Calculated properties

NbTi3Si2Ge2 (Pmmm), -2% uniaxial strain along [001]; DFT-LDA; volume: 14.9 Å³/atom
Ni9Al3C (P4/mmm, #123), under 6 GPa pressure; DFT (PBE); volume: 10.8 Å³/atom
SnO2 (P42/nmc); DFT (PBEsol) (remark: doubtful); volume: 11.4 Å³/atom [experimental value: SnO2 (P42/mnm): volume = 11.97 Å³/atom (diffraction)]
Nb2CGa MAX phase; SevenNet-0 (machine-learned potential); volume: 14.8 Å³/atom